First-principles data

Formula, Space group, System, Method, Remark, Result, measured
ZnGeO2, #12, at 3 GPa, rev-vdW-DF2, -, computed smallest direct gap 1.524 eV, -
Au2AlGaSe2Te2, -, 2D form, HSE06+D3(BJ), -, computed band gap 0.72 eV, -
Heusler Ni2MnSn, -, +0.8% biaxial strain in the (111) plane, BLYP, -, net moment 0.99 μB/atom, unstrained Ni2MnSn (Fm-3m): saturation moment per atom 1.012 μB (saturation magnetisation)
NaLi7O4, #215, +1.5% shear strain between [110] and [001], GGA-PBE, -, mean distance to the nearest neighbour 2.029 Å; shortest distance from Na to its first shell of neighbours 2.164 Å; longest distance from Na to its first shell of neighbours 2.392 Å, -
CrNiSTe, P3m1, -, GGA-PBEsol, -, volume 16.0 Å³/atom, -
CoNiSi4, #166, -2.4% biaxial strain in the (0001) plane, GGA-PBEsol, -, volume 12.3 Å³/atom, -
In3Al3P2As4, #8, +0.8% biaxial strain in the (010) plane, PET-OMat-S (machine-learned potential), -, "energy relative to the unstrained cell 1.224 meV/atom; mean in-plane stress, positive in tension 0.969 GPa", -
Sc6InN7, #166, -, GGA-PBEsol, -, energy of formation -1.76 eV/atom, -
CoFe, #164, -1.5% biaxial strain in the (10-10) plane, GGA-PBEsol, doubtful, lattice constant c 7.741 Å; density 9.518 g/cm³; mean distance to the nearest neighbour 2.374 Å; shortest distance from Co to its first shell of neighbours 2.402 Å; longest distance from Co to its first shell of neighbours 2.459 Å; strain normal to the (10-10) plane 0.891 %, "unstrained CoFe (phase not stated): density 8.3 g/cm³ (Permendur, nominal 50% Co)"
HfZrS4, -, "2D form, +3.6% uniaxial strain along a shortest lattice vector, other dimensions held", GGA-PBE, -, ionization energy 6.49 eV, -
CuZnO2, #187, -, MACE-MPA-0 (machine-learned potential), -, energy of formation -1.01 eV/atom, -
PtCo2Ni, #156, -, LDA, -, density of states within about 0.2 eV of the Fermi level 0.894 states/eV per atom; mean Fermi velocity 3.519 10⁵ m/s; spin polarisation near the Fermi level -57.91 %; largest spin moment on one atom 1.723 μB, -
CaO, -, -, RPBE, -, computed band gap 4.03 eV, band gap 7.0 eV
CsI, #194, at 1 GPa, PBE0, -, computed smallest direct gap 5.590 eV, "CsI (B2 (CsCl-type), Pm-3m) at ambient pressure: band gap 6.3 eV"
HfWSe5, #31, at 2.5 GPa, GGA-PBE, -, density of states within about 0.4 eV of the Fermi level 0.443 states/eV per atom, -
WSiO4, #216, -, RPBE, -, density of states within about 0.2 eV of the Fermi level 0.900 states/eV per atom, -
WMn, #35, -, GGA-PBEsol, -, volume 13.4 Å³/atom, -
rock salt LaS, #225, at 6 GPa, GGA-PBEsol, -, volume 23.0 Å³/atom, LaS (Fm-3m) at ambient pressure: volume 25.08 Å³/atom (diffraction)
GaAlPAs, #25, +1% biaxial strain in the (001) plane, MS2, -, computed smallest direct gap 1.724 eV, -
GaAlSb2, #26, -, MS2, doubtful, mean electron mass 0.16 m_e, -
HfTiN2, #123, +1.5% shear strain between [110] and [001], GGA-PBE, -, density of states within about 0.4 eV of the Fermi level 0.385 states/eV per atom; energy relative to the unstrained cell 1.083 meV/atom; shear stress 2.124 GPa, -
CdMnTe2, #156, -, PW91, not the ground state; doubtful: the gap is so narrow that the bands may be inverted, hole mass (harmonic mean over directions) 0.202 m_e, -
MgZnTe2, P-4m2, -, GGA-PBEsol, without LO-TO splitting, top optical phonon 275 cm-1, -
LaLuAl2O6, #121, at 3 GPa, GGA-PBE, -, change in volume -1.511 %, -